{"formula": "CuPt-ordered Ga0.5Al0.5As", "xc": "MACE-MPA-0 (machine-learned potential)", "cell volume per atom [Å³/atom]": 23.5}
{"formula": "NaBiO2", "sg": "P4mm", "xc": "optB88-vdW", "cell volume per atom [Å³/atom]": 15.6, "experiment": "NaBiO2 (C2/c): volume = 15.60 Å³/atom (diffraction)"}
{"formula": "HfTi2NiSi4", "sg": "Pm, no. 6", "xc": "PET-OMat-S (machine-learned potential)", "cell volume per atom [Å³/atom]": 14.8}
{"formula": "Ti2Ta3NbN6", "sg": "P-6m2, no. 187", "xc": "PBEsol", "cell volume per atom [Å³/atom]": 10.1}
{"formula": "Ru3Sb", "sg": "Pm-3m, no. 221", "xc": "r²SCAN", "cell volume per atom [Å³/atom]": 15.1}
{"formula": "NbWTi2O8", "sg": "P2/m, no. 10", "xc": "PET-OMAD-S (machine-learned potential)", "cell volume per atom [Å³/atom]": 10.9}
{"formula": "GaHF", "sg": "F-43m", "case": "at 12 GPa", "xc": "r²SCAN", "cell volume per atom [Å³/atom]": 10.1}
{"formula": "ordered WS0.5Se1.5", "sg": "P-3m1, no. 164", "xc": "r²SCAN+D3(BJ)", "cell volume per atom [Å³/atom]": 19.9}
{"formula": "PbCaO2", "sg": "Pmma", "xc": "MACE-MPA-0 (machine-learned potential)", "cell volume per atom [Å³/atom]": 17.1}
{"formula": "Pd2NiPtGe4", "sg": "Pm, no. 6", "xc": "optB88-vdW", "cell volume per atom [Å³/atom]": 16.2}
{"formula": "Ni2Cu3Al", "sg": "Pm, no. 6", "case": "biaxial ε_∥ = +1.2%, (001) plane", "xc": "PBE", "cell volume per atom [Å³/atom]": 12.2}
{"formula": "Al3NPSb", "sg": "Cm, no. 8", "xc": "PET-MAD-S 1.6 (machine-learned potential)", "cell volume per atom [Å³/atom]": 18.5}
{"formula": "ReO3-type tungsten trioxide", "xc": "r²SCAN", "cell volume per atom [Å³/atom]": 13.7, "experiment": "WO3 (P21/c): volume = 13.22 Å³/atom (diffraction)"}
{"formula": "cubic BaTiO3", "sg": "Pm-3m", "case": "+1% uniaxial strain along [001]", "xc": "rigid-ion Morse (force field)", "cell volume per atom [Å³/atom]": 12.9, "experiment": "unstrained BaTiO3 (Pm-3m): volume = 12.89 Å³/atom (diffraction)"}
{"formula": "CsVBr3", "sg": "P63/mmc", "case": "+1.5% biaxial strain in the (10-10) plane", "xc": "PBEsol", "remark": "not the ground state", "cell volume per atom [Å³/atom]": 31.4, "experiment": "unstrained CsVBr3 (P63/mmc): volume = 31.36 Å³/atom (diffraction)"}
{"formula": "MoSnSe4", "sg": "P-6m2, no. 187", "xc": "rev-vdW-DF2", "cell volume per atom [Å³/atom]": 23.0}